First-principles data

[SevenNet-0+D3(BJ) (machine-learned potential)] ordered Ga0.75Al0.25As0.5Sb0.5 (#156): volume per atom = 25.5 Å³/atom
[PBEsol] MnFe (#123), (101) surface, 9.9 Å thick layer (remark: doubtful): work function Φ = 5.23 eV
[PBEsol] CoNiSi2 (#26), point defect V_Si (q = 0) (next to 2 Co, 4 Ni and 2 Si), calculated in a cell of 32 atoms: average DOS within approximately ±0.4 eV of the Fermi level = 0.466 states/eV per atom
[PBE] ordered ZrSi0.5Ge0.5 (#11), (010) surface, 3.9 Å thick layer: work function Φ = 3.88 eV
[HSE06@PBE] gallium(III) sulfide (#167), (11-20) surface, 12.4 Å thick layer: E_vac − E_VBM = 7.16 eV
[LDA] α-molybdenum ditelluride, isolated sheet, 1 ML (remark: doubtful): effective mass of electrons = 0.57 mₑ
[r²SCAN] NbCoTe2 (#14), isolated sheet, 1 ML: computed VBM–CBM gap = 0.00 eV
[r²SCAN] auricupride (Cu3Au): volume per atom = 13.0 Å³/atom; vs observed: volume 13.08 Å³/atom (diffraction)
[PBE] kotulskite (palladium monotelluride): formation energy per atom = -0.35 eV per atom; vs observed: formation enthalpy -37.7 kJ/mol (kotulskite, 298.15 K)
[MACE-MPA-0 (machine-learned potential)] Ga2Al2GeO8 (#12), point defect V_O (q = 0) (next to 1 Ga and 2 Ge), 26-atom supercell, elemental reference states: formation enthalpy = 4.65 eV
[r²SCAN] monoclinic sodium nickel oxide, (100) surface, 5.0 Å thick layer (remark: doubtful: the cells may differ in a second way, such as a distortion that only some of them made, so their differences needn't come from the stated change): electron affinity χ = 6.07 eV
[PBEsol] β-HgS (F-43m), (110) surface, 18.7 Å film: electron affinity χ = 5.33 eV
[r²SCAN] V2NbB2C (#164): formation energy per atom = -0.52 eV per atom
[PBE+U] ordered Zr0.25Ti0.75S2 (#65): volume per atom = 21.2 Å³/atom
[MACE-MPA-0 (machine-learned potential)] Mg3Cd3S3Te2Se (#157), point defect Se_Te (q = 0), 36-atom supercell, elemental reference states: formation enthalpy = -0.69 eV
[r2SCAN+rVV10] Ga4SbAs3 (P3m1), neutral Sb vacancy, 32-atom cell, from the pure elements (remark: doubtful: it includes the strain energy of another functional's geometry): formation enthalpy = 2.56 eV
[r²SCAN] zinc-blende Si0.5Ge0.5, (110) surface, 9.8 Å film with H-terminated surfaces (remark: doubtful: it includes the strain energy of another functional's geometry): surface formation energy with respect to the bulk and H2 molecules = 0.234 J/m2
[MACE-MPA-0 (machine-learned potential)] ScBiO3 (#161): volume per atom = 14.2 Å³/atom; vs observed: ScBiO3 (C2): volume 13.73 Å³/atom (diffraction)
[LDA] ordered AlTe0.5Se0.5, point defect Bi_Se in a sheet, substituted fraction x = 1/12 (remark: doubtful): electron affinity χ = 5.17 eV
[PBE] ScInSi2O7 (C2), neutral Sc interstitial, 33-atom cell: net spin magnetic moment per cell = 1 μ_B, maximum spin magnetic moment on a single atom = 0.254 μ_B
[PBE] Ni2Ge3 (#164), (10-10) surface, 7.0 Å thick layer: average DOS within approximately ±0.2 eV of the Fermi level = 0.569 states/eV per atom
[r²SCAN] LuOs3B2 (#191), point defect Pt_Os, substituted fraction x = 1/18: average DOS within approximately ±0.4 eV of the Fermi level = 0.515 states/eV per atom
[r²SCAN] beta-iron monoboride (#62), (010) surface, 7.4 Å thick layer: net spin moment = 0.98 μ_B/atom
[PBEsol] niobium carbide (#194): lattice constant a = 3.092 Å, unit-cell edge length c = 5.300 Å, ρ = 7.942 g cm⁻³, mean nearest-neighbor separation = 2.223 Å, average distance d_avg from C to the 6 nearest atoms = 2.223 Å; vs observed: NbC (cubic, Fm-3m): density 7.82 g/cm³ (theoretical (fully dense))
[PBEsol] Ni (Fm-3m), (001) surface, 3.5 Å film: net spin moment = 0.72 μ_B/atom
[PBEsol] Sr2PdO3 (#71), (010) surface, 7.9 Å thick layer: electron affinity χ = 3.32 eV
[GFN1-xTB (tight binding)] Si6CGe5 (#156), point defect Sb_Ge (site 1 of 5), substituted fraction x = 1/15: average DOS within approximately ±0.4 eV of the Fermi level = 0.124 states/eV per atom
[PBEsol+D3(BJ)] Ga3Al2NP4 (#8), point defect Ga_i (q = 0), calculated in a cell of 30 atoms: computed largest spacing between adjacent energy levels near the Fermi level = 0.204 eV, computed energy gap between occupied and unoccupied states = 0.000 eV
[PBEsol] manganese telluride, thin (110)-oriented layer, thickness ~10 Å, Sn replacing the outermost Mn atoms: mean nearest-neighbor separation = 2.770 Å, separation of the outermost nuclei along the surface normal = 9.518 Å, distance from a substituent to the closest unsubstituted atom of the slab = 2.974 Å
[HSE06@PBE] B1 lead sulfide, (001) surface, 15.1 Å thick layer: computed VBM–CBM gap = 1.28 eV; vs observed: bulk PbS (cubic, Fm-3m): band gap 0.41 eV (298 K)
[PET-OMat-S (machine-learned potential)] lead bromochloride, isolated sheet (remark: doubtful: the cell and its end members may not have kept one structure): mixing enthalpy ΔH_mix with respect to PbBr2 and PbCl2 in the same 2D structure = 0.203 meV/atom
[SevenNet-l3i5 (machine-learned potential)] VPtSi (F-43m), (110) surface, 4.1 Å film: surface formation energy = 1.52 J/m2